DFT results

When epsilon-Fe2N-type W2C is calculated with r²SCAN, the phonon resistivity ρ_ph perpendicular to c at room temperature is 48.00 uOhm cm, the phonon-limited resistivity along the c axis at room temperature is 45.93 uOhm cm, the total EPC strength λ is 1.155 and the electron mean free path λ (300 K) is 2.268 nm. As measured, W2C (phase not stated) has a resistivity of 76 μΩ cm and a resistivity of 80 μΩ cm (approximate).
When Ca2Pd3Sn2 (space group R3m) is calculated with r²SCAN, the phonon resistivity ρ_ph perpendicular to c at room temperature is 33.41 uOhm cm, the phonon-limited resistivity along the c axis at room temperature is 45.35 uOhm cm, the total EPC strength λ is 0.629 and the electron mean free path λ (300 K) is 4.812 nm.
When hexagonal NbB2 is calculated with PBEsol, the phonon resistivity ρ_ph perpendicular to c at room temperature is 8.572 uOhm cm, the phonon-limited resistivity along the c axis at room temperature is 8.314 uOhm cm, the total EPC strength λ is 0.683 and the electron mean free path λ (300 K) is 7.735 nm. Experiment gives NbB2 (P6/mmm) a resistivity of 32 μΩ cm (hexagonal), a resistivity of 32 μΩ cm (300 K) and an electron–phonon coupling constant of 0.36 (polycrystal, by McMillan's formula, McMillan formula from calorimetric Tc and Debye temperature).
When trigonal AgZr (space group P-3m1) is calculated with r²SCAN, the phonon resistivity ρ_ph perpendicular to c at room temperature is 54.59 uOhm cm, the phonon-limited resistivity along the c axis at room temperature is 63.87 uOhm cm, the total EPC strength λ is 0.868 and the electron mean free path λ (300 K) is 3.670 nm.